zinc-blende GaN co-doped with 2.08% Be on the cation sublattice and 2.08% O on the anion sublattice, stress-free, one quasi-random Ga47BeN47O cell
functional: r2SCAN
remark: not checked against measurements
cell parameter a: 4.490 Å

gadolinium-doped wurtzite GaN (41.7% of cation sites), stress-free, one quasi-random Ga28Gd20N48 cell
functional: HSE06
remark: not checked against measurements
cell parameter a: 3.478 Å
unit-cell parameter c: 5.411 Å

Pca2₁ ZrO2 with Sc on 6.25% and V on 6.25% of the cation sites, stress-free, one quasi-random Zr28Sc2V2O64 cell
functional: PBEsol
remark: not checked against measurements
cell parameter a: 5.280 Å
b: 5.026 Å
unit-cell parameter c: 5.063 Å

polar orthorhombic (Pca21) HfO2 with Al on 12.5% of the cation sites and compensating vacancies on 3.12% of the O sites, with the dopants filling adjacent cation planes in turn, normal to the polar phase's c axis, stress-free, Hf28Al4O62 cell
functional: PBEsol
remark: not checked against measurements
cell parameter a: 5.213 Å
b: 4.992 Å
unit-cell parameter c: 5.015 Å

rock salt GaN with Mg on 4.17% of the cation sites and Zr on 4.17% of the cation sites, stress-free, one quasi-random Ga44Mg2Zr2N48 cell
functional: r2SCAN
remark: not checked against measurements
cell parameter a: 4.246 Å

layered hexagonal (held flat) GaN with Lu on 16.7% of the cation sites, clamped to the wurtzite phase's (0001) plane at -2% biaxial strain, one quasi-random Ga40Lu8N48 cell
functional: LDA
remark: not checked against measurements
cell parameter a: 3.173 Å
unit-cell parameter c: 5.500 Å

Sr2HfO4 (Ruddlesden-Popper), (001) film at -2% biaxial strain, space group Pbca, the ideal Ruddlesden-Popper cell's axes a ≤ b
functional: PBEsol
remark: not checked against measurements
lattice parameter along the a axis: 4.029 Å
lattice constant b: 4.029 Å
c-axis length: 12.835 Å
unit-cell volume per formula unit (V/Z): 104.16 Å^3
average cation–anion–cation bond angle between linked octahedra: 156.7 °

zinc blende GaN with Y on 16.7% of the cation sites, stress-free, one quasi-random Ga40Y8N48 cell
functional: PBEsol
remark: not checked against measurements
cell parameter a: 4.617 Å

hexagonal BaAu2 (P6/mmm, No. 191)
functional: r2SCAN
unit-cell edge length a: 4.841 Å
c-axis length: 4.194 Å
measured: a = 4.804, c = 4.119 Å (diffraction)

wurtzite-structure GaN containing 12.5 at.% strontium and 12.5 at.% titanium relative to total cations, stress-free, one quasi-random Ga36Sr6Ti6N48 cell
functional: r2SCAN
remark: not checked against measurements
cell parameter a: 3.303 Å
unit-cell parameter c: 5.287 Å

zinc blende Al0.75Sc0.25N with Gd on 4.17% of the cation sites, stress-free, one quasi-random Al34Sc12Gd2N48 cell
functional: r2SCAN+rVV10
remark: not checked against measurements
cell parameter a: 4.529 Å

wurtzite GaN with Sc on 33.3% of the cation sites, with the dopants filling adjacent basal planes in turn, stress-free, Ga32Sc16N48 cell
functional: HSE06
cell parameter a: 3.287 Å
unit-cell parameter c: 5.280 Å

wurtzite-structure GaN containing 4.17 at.% zinc and 4.17 at.% silicon relative to total cations, stress-free, one quasi-random Ga44Zn2Si2N48 cell
functional: r2SCAN
remark: not checked against measurements
cell parameter a: 3.176 Å
unit-cell parameter c: 5.175 Å

cubic LiRh2Ge (Fm-3m, No. 225)
functional: PBEsol
unit-cell edge length a: 5.836 Å

cubic NbC (niobium(IV) carbide) (Fm-3m, No. 225)
functional: r2SCAN
unit-cell edge length a: 4.482 Å
heat of formation (against diamond): -0.69 eV/atom
measured: a = 4.46 Å (fcc)

polar orthorhombic (Pca21) HfO2 with Ga on 12.5% of the cation sites and Nb on 12.5% of the cation sites, stress-free, one quasi-random Hf24Ga4Nb4O64 cell
functional: PBEsol
remark: not checked against measurements
cell parameter a: 5.251 Å
b: 4.964 Å
unit-cell parameter c: 5.010 Å

anatase-structured TiO2, (112) film at -0.5% biaxial strain, space group C2/c, the ideal anatase cell's axes a ≤ b
functional: r2SCAN+rVV10
remark: not checked against measurements
lattice parameter along the a axis: 3.772 Å
lattice constant b: 3.772 Å
c-axis length: 9.503 Å
unit-cell volume per formula unit (V/Z): 33.80 Å^3
maximum deviation of the cell angles from 90°: 0.5 °

sphalerite-structure GaN:(Ca,Ti) with 8.33 at.% Ca and 8.33 at.% Ti relative to all cations, stress-free, one quasi-random Ga40Ca4Ti4N48 cell
functional: LDA
remark: not checked against measurements
cell parameter a: 4.520 Å

HfO2 (Pca2₁) doped with Ce at 6.25% of the cation sublattice, (001) film at 0% biaxial strain, one quasi-random Hf30Ce2O64 cell
functional: LDA
remark: not checked against measurements
cell parameter a: 5.200 Å
b: 5.006 Å
unit-cell parameter c: 5.027 Å

B20 PdAl
functional: RPBE
unit-cell edge length a: 4.9404 Å
measured: a = 4.867 Å (FeSi type (B20), high-temperature phase)

wurtzite-structure AlN containing 8.33 at.% zinc and 8.33 at.% germanium relative to total cations, stress-free, one quasi-random Al40Zn4Ge4N48 cell
functional: r2SCAN+rVV10
remark: not checked against measurements
cell parameter a: 3.116 Å
unit-cell parameter c: 5.014 Å

180° domain boundary on (11-20) in wurtzite Al0.500Mg0.250Ti0.250N, the armchair inversion boundary, one random arrangement of 240 sites
functional: r2SCAN+rVV10
single-domain lattice parameter a: 3.230 Å
single-domain lattice constant c: 4.997 Å

Pca21-phase Hf0.5Zr0.5O2 doped with 6.25% Ga and 6.25% Sc (cation-site basis) and containing 3.12% compensating O vacancies (O-site basis), stress-free, one quasi-random Hf14Zr14Ga2Sc2O62 cell
functional: r2SCAN
remark: not checked against measurements; a more distorted form of the stress-free polar phase is lower
cell parameter a: 5.262 Å
b: 5.047 Å
unit-cell parameter c: 5.077 Å

layered hexagonal (held flat) Al0.75Sc0.25N with La on 8.33% of the cation sites, clamped to the wurtzite phase's (0001) plane at 0% biaxial strain, one quasi-random Al32Sc12La4N48 cell
functional: r2SCAN
remark: not checked against measurements
cell parameter a: 3.296 Å
unit-cell parameter c: 4.733 Å